compound; space group; case; method; remark; result; measured
orthorhombic CuBSSe; I212121; -; DFT-LDA; -; "computed largest energy gap near the Fermi level 1.523 eV; computed E_gap (HOMO-LUMO) 1.523 eV"; -
rhombohedral ZnRh2Sr3; R-3c; neutral native strontium interstitial, cell size N_atoms = 24; GGA-PBEsol; doubtful: the average over energy may be far from the value at the Fermi level itself, and can even change the other way; DOS near EF (about ±0.4 eV) 0.475 states/eV per atom; -
tetragonal ordered Ta0.1Nb0.9(110) surface; P4/mmm; slab thickness = 4.6 Å; HSE12s; -; DOS near EF (about ±0.2 eV) 0.921 states/eV per atom; -
YScTa2Ir4Sb2P2; Pm; -; PET-OMAD-S (machine-learned potential); -; "transverse elastic wave velocity in the polycrystal 2.282 km/s; Debye temperature from elastic wave velocities 284.6 K"; -
orthorhombic MgCo2Si; Immm; -; DFT-LDA; -; V/N 10.9 Å3/atom; -
ScTiCu4GaAl; P4/mmm; Sn substituting for Al, 1 in 4; GGA-PBEsol; -; DOS near EF (about ±0.4 eV) 0.324 states/eV per atom; -
Sr2NiO3Cl; -; (100) film, about 8 Å thick, with V for the outermost Ni; r²SCAN; -; E_vac − E_VBM 3.88 eV; -
HfTi3C2N2; P4mm; -; SevenNet-l3i5 (machine-learned potential); -; "elastic stiffness coefficient c44 149.3 GPa; ν (Hill average) 0.241; aggregate compressional wave velocity VP 8.018 km/s; transverse elastic wave velocity in the polycrystal 4.685 km/s; Debye temperature from elastic wave velocities 704.2 K"; -
tetragonal Al2ZnSc2(100) surface; P4/mbm; slab thickness = 13.1 Å; GGA-PBEsol; -; specific surface energy 1.60 J/m²; -
Sc5Te4; I4/m; -; mBEEF; -; DOS near EF (about ±0.4 eV) 1.027 states/eV per atom; -
tetragonal ordered Mg0.2Zn0.8Sc; P4/mmm; -; vdW-DF-cx; doubtful: it includes the strain energy of another functional's geometry; E_form -0.32 eV/atom; -
monoclinic InCuPd4; C2/m; zinc on the palladium site (next to 2 Cu, 3 In and 7 Pd), 1 out of 24; HSE; -; energy of substitution -0.47 eV; -
tetragonal Zn4AgBa2Ge3; P-4m2; indium on the silver site, 1 out of 4; r2SCAN+SOC; doubtful: it includes the strain energy of another functional's geometry; energy of substitution -0.36 eV; -
orthorhombic AlCd2AgS4; Ama2; -; r2SCAN+D3(BJ); -; computed bandgap energy 1.36 eV; -
tetragonal MgLiFrTe2; I-4m2; neutral magnesium vacancy, cell size N_atoms = 25; HSE; -; "computed largest energy gap near the Fermi level 2.378 eV; computed E_gap (HOMO-LUMO) 0.205 eV; total magnetic moment per cell 2 Bohr magnetons; max. atomic spin moment ms 0.307 Bohr magnetons"; -
cubic GaIrTiMg(110) surface; F-43m; slab thickness = 6.6 Å; DFT-LDA; -; computed bandgap energy 0.00 eV; -
KLa2TaO6; C2/m; S substituting for O (site 1 of 4), 1 in 24; r2SCAN0; -; "computed largest energy gap near the Fermi level 5.386 eV; computed E_gap (HOMO-LUMO) 5.386 eV"; -
tetragonal Ni14CrNb; P4/mmm; -; r²SCAN; -; "DOS near EF (about ±0.4 eV) 1.102 states/eV per atom; spin polarization near the Fermi level -41.98 %; max. atomic spin moment ms 2.589 Bohr magnetons"; -
PaP2; P4/nmm; W substituting for Pa, 1 in 8; MACE-MPA-0 (machine-learned potential); -; energy of substitution 3.99 eV; -
tetragonal In2CdSiAs4; I-42m; -; vdW-DF3-opt2; -; V/N 26.6 Å3/atom; -
orthorhombic FeCaO3; -; -; HSE; -; "DOS near EF (about ±0.4 eV) 0.080 states/eV per atom; spin polarization near the Fermi level 99.99 %; max. atomic spin moment ms 3.611 Bohr magnetons"; ordered moment = 3.5 μB (for Fe, the larger of two Fe moments, in a spiral model, at 15 K, by neutron diffraction, on a powder)
Hf2TiMoN2; Amm2; (010) surface, 7.5 Å film; r2SCAN+D3(BJ)-ATM+SOC; -; specific surface energy 2.91 J/m²; -
Y3Rh2PdIn3; P-62m; -; PET-MAD-S 1.6 (machine-learned potential); -; "Hill shear modulus 30.93 GPa; Hill Young's modulus EH 83.61 GPa; elastic stiffness coefficient c11 129.6 GPa; elastic stiffness coefficient c12 75.96 GPa; elastic stiffness coefficient c13 82.74 GPa; elastic stiffness coefficient c33 106.4 GPa"; -
Zn2Cu7; -; (10-10) surface slab, about 12 Å thick, with silver in place of the outermost copper; HISS; doubtful; work function 4.60 eV; -
monoclinic Sn2TiWS8; C2/m; neutral hydrogen in an interstitial position, cell size N_atoms = 24; r²SCAN; -; DOS near EF (about ±0.4 eV) 0.351 states/eV per atom; -
CdGeP2 chalcopyrite; -; silicon on the phosphorus site, 6.25% Si-doped; SCAN+rVV10; -; "computed largest energy gap near the Fermi level 0.634 eV; computed E_gap (HOMO-LUMO) 0.098 eV"; CdGeP2 (chalcopyrite, I-42d): band gap = 1.72 eV (300 K, direct, undoped)
triclinic Ga2In3AsSb4; P1; magnesium on the indium site (next to 1 As and 3 Sb), 1 out of 9; rMS-RPBEl; doubtful: it includes the strain energy of another functional's geometry; energy of substitution -0.07 eV; -
Sr2CaAu; Pnma; -; r2SCAN+D3(BJ); -; computed bandgap energy 0.00 eV; -
trigonal ordered In0.5Ga0.5Te; P-3m1; ultrathin sheet, 2L; rVV10; -; E_vac − E_VBM 5.11 eV; -
orthorhombic WZrMn2O8(010) surface; Cmmm; slab thickness = 7.0 Å; HSE; not the ground state; specific surface energy 0.19 J/m²; -
rhombohedral WTa2HfC4; R3m; zirconium on the tantalum site (site 3 of 4), 6.25% Zr-doped; r²SCAN; -; "lattice parameter a 3.169 angstrom; c lattice constant 62.13 angstrom; avg. dopant–NN distance (6 neighbors) 2.285 angstrom; ΔV_atom/V_atom 0.628 %"; -
K3NaP2O6F2; P-3m1; neutral Na-on-K antisite (20-fold site), 28-atom cell, from the pure elements; MACE-MPA-0 (machine-learned potential); -; ΔEf 0.20 eV; -